Computed values

Calculations on MgZn₂O₃ in P3m1 (+2.4% uniaxial deformation along [112̄0]) with HSE06 yield a theoretical bandgap energy of 2.76 eV. Experimentally, MgZn2O3 (alloy, P63mc) has a band gap of 3.99 eV (film, optical transmission).

With MN12-L, we obtain for WAu₅ in P6̄2m a theoretical bandgap energy of 0.00 eV.

Calculations on TiGeO₄ in I4̄ with HSE06 yield a theoretical bandgap energy of 6.19 eV.

With GW (G₀W₀@r2SCAN), we obtain for BaSnF6 in Fm-3m a theoretical bandgap energy of 10.44 eV.

With M06-SX, we obtain for Bi₂Ge₃O₉ in P6₃/m ((0001) biaxial strain, ε = +1.5%) a theoretical bandgap energy of 4.94 eV.

With r2SCAN, we obtain for La₆InGe₂ in P6̄2m a theoretical bandgap energy of 0.00 eV.

With B1WC, we obtain for Zn₂Cd₂SSe₂Te in Amm2 a theoretical bandgap energy of 1.27 eV.

Calculations on Mg₃Rh₄Ga in P4/mmm with PBEsol yield a theoretical bandgap energy of 0.00 eV.

Calculations on SbPbF₇ in P1̄ (P = 4 GPa) with mBJ yield a theoretical bandgap energy of 5.27 eV.

With r2SCAN, we obtain for Ni₅AgP in P4/mmm a theoretical bandgap energy of 0.00 eV.

With LDA, we obtain for HfNi₆Ge₆ in P6/mmm ((0001) biaxial strain, ε = +0.75%) a theoretical bandgap energy of 0.00 eV.

With HSE06+D3, we obtain for orthorhombic plumbous oxide a theoretical bandgap energy of 3.06 eV. Experimentally, it has a band gap of 2.8 eV (massicot (β), approximate value).

Calculations on LaGeTe₃ in P3̄1m (fixed LaSiTe₃ cell) with HSE06+D3 yield a theoretical bandgap energy of 1.41 eV.

With r2SCAN, we obtain for SrCuCrS₃ in Cmcm (UUD spin structure) a theoretical bandgap energy of 0.52 eV.

With PBEsol, we obtain for Ga₂Al₃NP₄ in R3m (fixed Ga₂Al₃NAs₄ cell) (remark: doubtful: the gap is so narrow that the bands may be crossed or inverted) a theoretical bandgap energy of 0.04 eV.

With PBEsol, we obtain for Pb₄Zn₂Se₃Te₃ in C2/m (P = 6 GPa) a theoretical bandgap energy of 0.00 eV.

Calculations on NaLiHfF₆ in P312 with DD-PBE0 yield a theoretical bandgap energy of 13.38 eV.

Calculations on AlGaNb2O8 in Cm (+1% uniaxial strain along [001]) with HSE12s yield a theoretical bandgap energy of 5.25 eV.

Calculations on V₆Cr₅Tl in Immm with HSE06 yield a theoretical bandgap energy of 0.00 eV.

With HSE06, we obtain for Zn₃Al₃Si₂TaO₁₄ in P321 a theoretical bandgap energy of 5.08 eV.

Calculations on 9R-zinc(II) sulfide with r2SCAN+rVV10 yield a theoretical bandgap energy of 2.75 eV. Experiment gives ZnS (sphalerite, F-43m) a band gap of 3.6 eV (at Γ).

With HSE06+D3, we obtain for C₄H₂₀Cl₆Ir₂O₆ in P1̄ (+3% uniaxial deformation along [100]) a theoretical bandgap energy of 3.76 eV.

With HSE06, we obtain for Cs6OSe2 in P-3m1 (at 0.5 GPa) a theoretical bandgap energy of 2.85 eV.

Calculations on Ga₃N₂P in Cmc2₁ with mBJ yield a theoretical bandgap energy of 2.93 eV.

With HSE12s, we obtain for In₅Zn in Pmma (fixed Mg₅Zn cell) a theoretical bandgap energy of 0.00 eV.

With r2SCAN+rVV10, we obtain for CdHgSeTe in R3m a theoretical bandgap energy of 0.00 eV.

With SCAN0, we obtain for RaAgSF in P4/nmm a theoretical bandgap energy of 3.25 eV.

With PBEsol+DMFT, we obtain for FeCo₆Ge in P6̄m2 a theoretical bandgap energy of 0.00 eV.

Calculations on C₂H₈IN in C2/m with HSE06+D3 yield a theoretical bandgap energy of 5.55 eV.

With HSEsol, we obtain for SrCF in C2/m ((001) in-plane biaxial strain of -4.5%, no out-of-plane cell relaxation) a theoretical bandgap energy of 4.77 eV.

Calculations on Sr2RhCdN in P4/mmm (-1% uniaxial strain along [001]) with r2SCAN yield a theoretical bandgap energy of 0.00 eV.

With HSE06, we obtain for PbSiC₂ in R3m (fixed GeSiC₂ cell) a theoretical bandgap energy of 0.00 eV.